Calculated properties

| Formula | Symmetry | Case | measured | Functional | Result |
|---|---|---|---|---|---|
| BaAgAs | P63/mmc, No. 194 | - | a = 4.607, c = 8.915 Å (powder XRD) | PBEsol | lattice constant a 4.564 Å; lattice constant c 8.877 Å; density 6.638 g/cm³; mean distance to the nearest neighbour 2.905 Å; mean distance from As to its 3 nearest neighbours 2.635 Å |
| WTeO6 | R32, No. 155 | SL with (m, n) = (2, 2) | - | PBEsol | mean electron effective mass 0.48 electron masses |